According to r²SCAN, Zr8Hf7BiO32 [No. 35] (no spin) has a computed VBM–CBM gap of 1.4 eV. At the HSE level, PdAlGeIrTe2 [P21/c] shows a computed VBM–CBM gap of 0.8 eV. At the DD-RSH-CAM with spin-orbit coupling level, Ti2BiNaO6 [No. 107] shows a computed VBM–CBM gap of 4.5 eV. Experiment gives Na0.5Bi0.5TiO3 (alloy, R3c) an optical gap of 3.03 eV (ceramic, UV-visible). According to r²SCAN, β-GaAgO2 has a computed VBM–CBM gap of 0.7 eV. Experimentally, it has a band gap of 2.2 eV (powder). At the HSE level, TiGdRbO4 [No. 113] shows a computed VBM–CBM gap of 4.0 eV. At the HSE level, Hg3Ti5Br10 [Cm] shows a computed VBM–CBM gap of 1.1 eV. According to HSE, Ca3(AsO4)2 [R-3c] has a computed VBM–CBM gap of 4.8 eV. According to r2SCAN+rVV10, Ac5Sb4F3 [C2] has a computed VBM–CBM gap of 0.3 eV. According to HSE, MgZnBe2O4 [Pc] has a computed VBM–CBM gap of 5.6 eV. At the HSE level, PrRbF4 [No. 62] (remark: 4f levels left out) shows a computed VBM–CBM gap of 9.2 eV. According to r2SCAN+rVV10, W4LiSi9P15 [No. 36] (no spin) has a computed VBM–CBM gap of 0.8 eV. At the HSE level, VZr2LaO8 [No. 121] shows a computed VBM–CBM gap of 4.0 eV. According to r2SCAN+rVV10, AlCsS4 [No. 130] has a computed VBM–CBM gap of 2.3 eV. At the r2SCAN+rVV10 level, Zr2N2Te [No. 15] shows a computed VBM–CBM gap of 1.1 eV. At the GGA-PBEsol level, Pb2Zr7Sc4B20 [No. 187] shows a computed VBM–CBM gap of 0.0 eV. At the HSEsol level, Zn7CdCu16Si7PoTe32 [No. 111] shows a computed VBM–CBM gap of 1.1 eV. At the G0W0 with spin-orbit coupling level, wurtzite MgTe shows a computed VBM–CBM gap of 3.9 eV. In the lab, it shows a band gap of 3.49 eV (β, wurtzite, direct). At the r²SCAN level, Pb3Ca2O8 [No. 12] shows a computed VBM–CBM gap of 1.6 eV. At the HSE level, BaPrAlTiO6 [P21/m] (remark: 4f levels left out) shows a computed VBM–CBM gap of 4.3 eV. At the r²SCAN level, LiHfRh4Ga2 [P4/mmm] shows a computed VBM–CBM gap of 0.0 eV. At the HSE level, NASICON NaTi2P3O12 shows a computed VBM–CBM gap of 4.3 eV. At the DD-r2SCANH with spin-orbit coupling level, LuRbO2 [No. 166] shows a computed VBM–CBM gap of 6.3 eV. At the DD-r2SCANH with spin-orbit coupling level, MoSe2 [No. 157] shows a computed VBM–CBM gap of 0.8 eV. In experiments on MoSe2 (P63/mmc), the band gap is 1.09 eV (indirect, bulk). At the HSE level, LaTeI [No. 62] shows a computed VBM–CBM gap of 2.2 eV.